Benchmark for L12 LuAl3

Band gap. Measurements give 0 eV (a metal, no gap). Calculations give 0.00 eV with PBE+D4, 0.00 eV with PW91, 0.00 eV with PBE+D3(BJ), 0.00 eV with PBE, 0.00 eV with rev-vdW-DF2, 0.00 eV with LDA, 0.00 eV with rSCAN, 0.00 eV with r²SCAN+rVV10, 0.00 eV with r2SCAN, 0.00 eV with revPBE, 0.00 eV with MS2, 0.00 eV with PBEsol, 0.00 eV with optB88-vdW and 0.00 eV with WC.

Lattice constant a. Measurements give 4.187 Å (powder) and 4.186 Å. Calculations give 4.146 Å with PBEsol and 4.192 Å with PBE.